First-principles data

- vacancy-ordered double perovskite Rb2TeCl6: PBE0@PBE calculated electronic band gap 4.13 eV [observed: optical gap 2.38 eV (300 K, diffuse reflectance)]
- CdPbSSe [Pmm2]: DFT (PBEsol) heat of formation -0.40 eV per atom
- Hf2PbBaO6 [Pmm2]: SevenNet-l3i5 (machine-learned potential) bulk elastic modulus 143 GPa
- tetragonal scheelite NaO4I, at a pressure of 3 GPa: DFT (PBE) (remark: without LO-TO splitting) top zone-centre optical mode 807 cm^-1 [observed: NaO4I (I41/a) at ambient pressure: highest zone-centre phonon 847.3 cm⁻¹ (powder, 293 K, Raman)]
- AgCa2O6I [Fm-3m]: DFT (PBEsol) D_calc 5.022 g/cm^3, average nearest-neighbour interatomic distance 2.129 Å, lattice parameter along the a axis 8.161 Å, ⟨d_NN⟩ (Ca site, 12-fold coordination) 2.888 Å
- RuIr2NbO8 [Cmmm]: MACE-MPA-0 (machine-learned potential) Hill shear modulus 63.84 GPa, isotropic Young's modulus in the Voigt–Reuss–Hill (VRH) scheme 175.8 GPa, Poisson's ratio (Voigt–Reuss–Hill average) 0.377, polycrystalline longitudinal sound velocity 6.135 km/s, transverse acoustic velocity v_T in polycrystalline form 2.729 km/s, θ_D^el 407.3 K
- CdHgSTe [Pmm2], +1% biaxial strain in the (001) plane: r2SCAN meta-GGA calculated smallest valence-to-conduction band gap at the same k-point 0.174 eV
- CoRh [Pm-3m]: r2SCAN meta-GGA net magnetic moment μ 1.65 μB per atom
- InB7P8 [Pmm2], at a pressure of 3 GPa: r2SCAN+D3(BJ) calculated electronic band gap 0.00 eV
- CuCoPtNi [Pmmm], +0.75% biaxial strain in the (100) plane: EAM (force field) elastic strain energy 0.614 meV per atom, mean in-plane normal stress in the tension-positive convention 1.097 GPa
- TiSiO4 [P2]: r2SCAN+D3(BJ) (remark: doubtful) electron band mass 6.80 m₀
- W3NbS4Se4 [P3m1]: DFT (PBE) calculated electronic band gap 0.00 eV
- AlGaSb2 [R3m]: DFT (PBE) atomic volume 30.2 Å^3/atom
- sinoite (Si2N2O), (010) in-plane biaxial strain of +2.4%, no out-of-plane cell relaxation: DFT (PBE) electron band mass 0.45 m₀
- Ag2Au2NaP4 [P-3m1], using the NaAu2Cu2P4 cell parameters: DFT-LDA average nearest-neighbour interatomic distance 2.339 Å, ⟨d_NN⟩ (Ag site, 4-fold coordination) 2.427 Å
- AgPO2 [P4mm]: DFT-LDA D(E) averaged from about 0.2 eV below to about 0.2 eV above E_F 0.129 states/eV per atom